BaHBrCl (space group Pm), +1% biaxial strain in the (001) plane, other dimensions held by PBEsol -> calculated VBM–CBM gap 5.00 eV
LaLuY2O6 (space group Pm, no. 6) by HSE06 -> calculated VBM–CBM gap 5.41 eV
InGa5B2Sb8 (space group R3m, no. 160) by r2SCAN -> calculated VBM–CBM gap 0.00 eV
ordered Mg0.5Zn0.5O (space group P4/nmm, no. 129), under biaxial strain of -1% in the (001) plane by HSE06 -> calculated VBM–CBM gap 3.81 eV; vs observed: Mg0.5Zn0.5O (alloy, P63mc): band gap = 4.5 eV (film)
gurimite (Ba3V2O8), pressure: 8 GPa by B1WC -> calculated VBM–CBM gap 5.37 eV; vs observed: Ba3V2O8 (rhombohedral, R-3m) at ambient pressure: optical gap = 4.0 eV (fundamental absorption boundary, optical absorption)
RbTlSe (space group R3m), on the lattice of RbTlS by PBEsol -> calculated VBM–CBM gap 1.35 eV
TaNb2Mo3 (space group Cmmm) by LDA (VWN) -> calculated VBM–CBM gap 0.00 eV
BeCd3Se2Te2 (space group Pmm2, no. 25), in the unit cell of BeHg3Se2Te2 by HSE12s -> calculated VBM–CBM gap 1.53 eV
RbAg3Te2 (space group P-3m1, no. 164) by rMS-RPBEl -> calculated VBM–CBM gap 2.17 eV
NaTe (space group R3m, no. 160) by BLYP (remark: doubtful: the gap is so narrow that the bands may be crossed or inverted) -> calculated VBM–CBM gap 0.03 eV
B3 ZnO, under uniaxial strain of +4.5% in the [001] direction, other dimensions fixed by HSE12s -> calculated VBM–CBM gap 2.66 eV; vs observed: unstrained ZnO (zinc blende, F-43m): band gap = 3.27 eV
ordered Ba0.5Ca0.5As (space group P-6m2, no. 187), -1% [1-100] uniaxial strain by HSEsol+SOC -> calculated VBM–CBM gap 0.37 eV
TaPt (space group Pmma, no. 51), +2% [001] uniaxial strain by OFR2 -> calculated VBM–CBM gap 0.00 eV; vs observed: unstrained TaPt (phase not stated): band gap = 0 eV (a metal, no gap)
NbPt2 (space group Immm), +1.6% biaxial strain in the (001) plane by optB88-vdW -> calculated VBM–CBM gap 0.00 eV
Zn4As2IBr (space group I-4, no. 82), under biaxial strain of -0.8% in the (100) plane by PBEsol+D3(BJ) -> calculated VBM–CBM gap 1.14 eV
I2Br (space group C2, no. 5) by HSE06+D3 (remark: doubtful: it relaxed to a cell whose proportions differ from the given one's by over 8%) -> calculated VBM–CBM gap 2.25 eV